Simulation summary

At the r2SCAN level, La4Sn2O [I4/mmm] shows a largest atomic moment of 0.18 μB, a magnetisation of 0.08 T and a size of the spin polarisation at Fermi level of 46 %.
According to r2SCAN, Rb2Ta15O32 [R-3, #148] has a largest atomic moment of 0.06 μB, a magnetisation of 0.02 T, a size of the spin polarisation at Fermi level of 99 % and a lead of parallel spins over the best other order of 9 meV per magnetic atom.
At the r2SCAN level, Al16Ti7NbO40 [Fmm2] (remark: the magnetic order is undecided) shows a largest atomic moment of 0.22 μB, a magnetisation of 0.02 T and a lead of parallel spins over the best other order of 0.0 meV per magnetic atom.
According to r²SCAN+rVV10, ordered Hf0.5Zr1.5N [P-3m1, #164] (remark: the magnetic order is undecided) has a largest atomic moment of 0.07 μB, a magnetisation of 0.10 T and a size of the spin polarisation at Fermi level of 21 %.
At the r2SCAN level, Ni2CoO4 spinel [Fd-3m, #227] shows a largest atomic moment of 2.69 μB, a magnetisation of 0.17 T, a size of the spin polarisation at Fermi level of 100 % and a lead of parallel spins over the best other order of -236 meV per magnetic atom.
According to r²SCAN+rVV10, CrB31N32 [Imm2, #44] (remark: the magnetic order is undecided) has a largest atomic moment of 1.96 μB, a magnetisation of 0.06 T and a lead of parallel spins over the best other order of 0.0 meV per magnetic atom.
At the r2SCAN level, Ca2NiCoN2 [Pmmm] shows a largest atomic moment of 1.38 μB, a magnetisation of 0.00 T and a lead of parallel spins over the best other order of -142 meV per magnetic atom.
According to PBE0, Ba7VO2(O2)7 [Cm, #8] (remark: the magnetic order is undecided) has a largest atomic moment of 0.69 μB, a magnetisation of 0.03 T and a lead of parallel spins over the best other order of 0.0 meV per magnetic atom.
According to r²SCAN+rVV10, CePdIn4 [Cmcm, #63] (remark: the magnetic order is undecided) has a largest atomic moment of 1.03 μB, a magnetisation of 0.00 T and a size of the spin polarisation at Fermi level of 0.00 %.
According to r2SCAN, Nb7SbSi8O32 [I-42m] has a largest atomic moment of 0.55 μB, a magnetisation of 0.00 T and a lead of parallel spins over the best other order of -9 meV per magnetic atom.
At the r2SCAN level, full-Heusler Co2HfSn shows a largest atomic moment of 1.23 μB, a magnetisation of 0.39 T, a size of the spin polarisation at Fermi level of 100 % and a lead of parallel spins over the best other order of 126 meV per magnetic atom. Experiment gives Co2HfSn (Fm-3m) a saturation moment per atom of 0.388 μB (at 4.2 or 5 K).
At the B3LYP level, Pb7BiZr8O24 [P1, #1] (remark: the magnetic order is undecided) shows a largest atomic moment of 0.13 μB and a magnetisation of 0.02 T.
According to r2SCAN, Li6Ni7 [R-3m, #166] (remark: the magnetic order is undecided) has a largest atomic moment of 0.56 μB, a magnetisation of 0.00 T, a size of the spin polarisation at Fermi level of 0.00 % and a lead of parallel spins over the best other order of -1 meV per magnetic atom.
At the r2SCAN level, Mn5Pd10In4Sb [R-3m, #166] shows a largest atomic moment of 4.22 μB, a magnetisation of 0.79 T, a size of the spin polarisation at Fermi level of 16 % and a lead of parallel spins over the best other order of 12 meV per magnetic atom.
At the r²SCAN+U level, SrCoRuO5 [P21/c, #14] shows a largest atomic moment of 1.79 μB, a magnetisation of 0.00 T and a lead of parallel spins over the best other order of -34 meV per magnetic atom.
According to PBEsol, palladium metaarsenate [P-31m, #162] has a largest atomic moment of 1.14 μB, a magnetisation of 0.00 T and a lead of parallel spins over the best other order of -104 meV per magnetic atom. When it is measured, the ordered moment is 1.92 μB (for Pd, at 5 K, by neutron diffraction, on a powder).
According to r2SCAN, TbMn4Si2 [Cmmm] (remark: 4f moments left out) has a largest atomic moment of 3.45 μB, a magnetisation of 0.00 T and a size of the spin polarisation at Fermi level of 0.00 %.
According to r2SCAN, Sr2AlWO6 [Fm-3m, #225] has a largest atomic moment of 0.45 μB, a magnetisation of 0.10 T, a size of the spin polarisation at Fermi level of 100 % and a lead of parallel spins over the best other order of 35 meV per magnetic atom.
At the r2SCAN level, AlWCl8 [Cmcm, #63] (remark: the magnetic order is undecided) shows a largest atomic moment of 0.54 μB, a magnetisation of 0.04 T and a lead of parallel spins over the best other order of 0.0 meV per magnetic atom.
At the r2SCAN level, Mn2Sn [C2/m, #12] shows a largest atomic moment of 3.90 μB, a magnetisation of 0.00 T and a size of the spin polarisation at Fermi level of 0.00 %. Experimentally, Mn2Sn (P63/mmc) has a saturation magnetisation of 0.59 T (at liquid air temperature).
At the r2SCAN level, Sr2YFe3O8 [P4/mmm] shows a largest atomic moment of 3.68 μB, a magnetisation of 0.00 T and a lead of parallel spins over the best other order of -342 meV per magnetic atom.
At the r2SCAN level, MnFeP2 [Pmc21] shows a largest atomic moment of 2.03 μB, a magnetisation of 0.00 T, a size of the spin polarisation at Fermi level of 0.00 % and a lead of parallel spins over the best other order of -63 meV per magnetic atom.
According to r2SCAN, Co3Ni7 [C2/m, #12] has a largest atomic moment of 2.05 μB, a magnetisation of 1.19 T, a size of the spin polarisation at Fermi level of 70 % and a lead of parallel spins over the best other order of 68 meV per magnetic atom.
According to r2SCAN, Mn5Ge [P21/m, #11] has a largest atomic moment of 3.78 μB, a magnetisation of 0.46 T, a size of the spin polarisation at Fermi level of 26 % and a lead of parallel spins over the best other order of -118 meV per magnetic atom.
At the r²SCAN+rVV10 level, RbEuAsSe3 [P21/c, #14] (remark: the magnetic order is undecided) shows a largest atomic moment of 6.82 μB, a magnetisation of 0.46 T and a lead of parallel spins over the best other order of 0.0 meV per magnetic atom.
According to r2SCAN, MnNbSe5 [P21/m, #11] (remark: the magnetic order is undecided) has a largest atomic moment of 3.64 μB, a magnetisation of 0.00 T, a size of the spin polarisation at Fermi level of 0.00 % and a lead of parallel spins over the best other order of -2 meV per magnetic atom.
At the HSEsol level, HfV2O6 [Pbcn] (remark: the magnetic order is undecided) shows a largest atomic moment of 0.75 μB, a magnetisation of 0.26 T and a lead of parallel spins over the best other order of 0.0 meV per magnetic atom.
According to r²SCAN+U, magnesium cobalt pyrophosphate [C2, #5] has a largest atomic moment of 2.64 μB, a magnetisation of 0.00 T and a lead of parallel spins over the best other order of -2 meV per magnetic atom.
According to r2SCAN, CoGe15Te8Se8 [P1, #1] has a largest atomic moment of 2.30 μB, a magnetisation of 0.00 T and a lead of parallel spins over the best other order of -12 meV per magnetic atom.
At the r2SCAN level, Fe3GaAl2 [P63/mmc, #194] shows a largest atomic moment of 2.39 μB, a magnetisation of 0.00 T, a size of the spin polarisation at Fermi level of 0.00 % and a lead of parallel spins over the best other order of -11 meV per magnetic atom.
According to r2SCAN, Zr2Rh3Pd3 [Pmmm, #47] (remark: the magnetic order is undecided) has a largest atomic moment of 0.33 μB, a magnetisation of 0.10 T, a size of the spin polarisation at Fermi level of 9 % and a lead of parallel spins over the best other order of 4 meV per magnetic atom.
According to r²SCAN+rVV10, In31HfTe16S32 [P1, #1] (remark: the magnetic order is undecided) has a largest atomic moment of 0.15 μB and a magnetisation of 0.00 T.